Computed values

Q: What does DFT (PBE) give for TaMoO<sub>4</sub> (tantalum molybdenum oxide) [P-42<sub>1</sub>m]?
A: The calculated electronic band gap is 0.00 eV.

Q: What does HSE06@PBE give for Zn<sub>4</sub>S<sub>2</sub>TeSe [P-4m2]?
A: The calculated electronic band gap is 1.95 eV.

Task: estimate the DFT (PBEsol) result for elemental bismuth-IV (+1.5% biaxial strain in the (100) plane).
Answer: calculated electronic band gap 0.00 eV
In experiments on Bi (phase not stated), the band gap is 0.8 eV (monolayer, planar honeycomb bonded to SiC(0001), topologically nontrivial gap).

Task: estimate the HSEsol result for In2YAlN4 [Ama2].
Answer: calculated electronic band gap 1.67 eV

Q: What does DFT (PBEsol) give for the Ni-Ag-Al compound NiAg<sub>2</sub>Al<sub>5</sub> [Pmm2]?
A: The calculated electronic band gap is 0.00 eV.

Task: estimate the r2SCAN+D4 result for the Ag-Al compound AgAl<sub>4</sub> [P-6m2] (-2% biaxial strain in the (11-20) plane).
Answer: calculated electronic band gap 0.00 eV

Q: What does LAK give for Ta2HfC3 [Immm]?
A: The calculated electronic band gap is 0.00 eV.

Q: What does HSE06@PBE give for beta-indium(II) selenide (-0.8% biaxial strain in the (0001) plane)?
A: The calculated electronic band gap is 1.13 eV.
In the lab, unstrained InSe (P63/mmc) shows a band gap of 1.28 eV.

Task: estimate the r2SCAN meta-GGA result for the Hf-Pt-Mg compound Hf<sub>4</sub>PtMg [C2/m].
Answer: calculated electronic band gap 0.00 eV

Q: What does HSE03 give for In2PSb [P3m1] (P3m1 order with 25% unlike pairs)?
A: The calculated electronic band gap is 0.00 eV.

Q: What does r2SCAN meta-GGA give for Al<sub>2</sub>PAs [R3m] (-1.5% uniaxial strain along [0001])?
A: The calculated electronic band gap is 1.75 eV.

Task: estimate the DFT (PBEsol) result for Y6ScGaN8 [R-3m].
Answer: calculated electronic band gap 0.23 eV

Task: estimate the LAK result for Ru<sub>4</sub>AsP [P4mm].
Answer: calculated electronic band gap 0.00 eV

Task: estimate the GW (G₀W₀@PBE) result for ScGe<sub>2</sub>SbTe<sub>5</sub> [P3m1] (-2.4% biaxial strain in the (0001) plane).
Answer: calculated electronic band gap 0.54 eV

Task: estimate the DFT (PBE) result for SnMg<sub>2</sub>GeO<sub>6</sub> [R3] (on the lattice of Mg2TiGeO6).
Answer: calculated electronic band gap 3.43 eV

Q: What does DFT-LDA give for WSSe [P-3m1] (P-3m1 order with 10% unlike pairs)?
A: The calculated electronic band gap is 0.76 eV.
In experiments on WSSe (P3m1), the optical gap is 1.9 eV (film, 1 layer, 0 K, photoluminescence).

Q: What does rev-vdW-DF2 give for Cd2PtZn [P4/mmm] (-3.6% biaxial strain in the (001) plane, other dimensions held)?
A: The calculated electronic band gap is 0.00 eV.

Task: estimate the PBE+D3(BJ)+SOC result for RbSnBr<sub>3</sub> (rubidium tin tribromide) [Pm-3m] (+1% biaxial strain in the (111) plane, other dimensions held).
Answer: calculated electronic band gap 0.34 eV

Task: estimate the HSE06@PBE result for trigonal GST147 (remark: doubtful: the step to a band edge, which was taken from another method's bands, may not hold here).
Answer: calculated electronic band gap 0.30 eV
Experimentally, GeSb4Te7 (amorphous) has an optical gap of 0.5 eV (film, optical transmission).

Task: estimate the WC result for TiTaGe2 [P4/mmm].
Answer: calculated electronic band gap 0.00 eV

Task: estimate the HSE03 result for Bi<sub>3</sub>InN<sub>4</sub> (bismuth indium nitride) [I4/mmm] (on the lattice of Y3InN4).
Answer: calculated electronic band gap 0.00 eV

Task: estimate the RPBE+D3 result for RbHg2BO3F2 [R32].
Answer: calculated electronic band gap 1.01 eV

Task: estimate the DFT (PBE) result for the Fe-Co-Ni compound Fe<sub>4</sub>Co<sub>3</sub>Ni [P4/mmm] (+1.5% uniaxial strain along [110], other dimensions held).
Answer: calculated electronic band gap 0.00 eV

Q: What does r2SCAN meta-GGA give for InAlAsSb [P3m1]?
A: The calculated electronic band gap is 0.37 eV.

Task: estimate the HSE06@PBE result for Al$_2$GaInO$_6$ [#146].
Answer: calculated electronic band gap 4.91 eV

Q: What does revPBE give for Ge4S2SeTe [I-4m2] (at 4 GPa)?
A: The calculated electronic band gap is 0.00 eV.

Task: estimate the GW (G₀W₀@PBE) result for cubic barium metastannate.
Answer: calculated electronic band gap 2.31 eV
In experiments on BaSnO3 (Pm-3m), the band gap is 3.0 eV (cubic perovskite, indirect, approximate).

Task: estimate the B3PW91 result for SnGe3SeTe3 [Cm] (+2% biaxial strain in the (001) plane).
Answer: calculated electronic band gap 1.23 eV

Task: estimate the DFT (PBEsol) result for PbVCO [P3m1] (+1.5% shear strain between [1-100] and [0001]).
Answer: calculated electronic band gap 0.00 eV

Q: What does DFT-LDA give for HgSiN2 [P3m1] (at 10 GPa)?
A: The calculated electronic band gap is 0.00 eV.

Q: What does DFT (PBEsol) give for ZrTiVN3 [P3m1] (-3% biaxial strain in the (11-20) plane)?
A: The calculated electronic band gap is 0.00 eV.

Q: What does WC give for beta-silver monoiodide?
A: The calculated electronic band gap is 1.22 eV.
Experimentally, it has a band gap of 2.8 eV.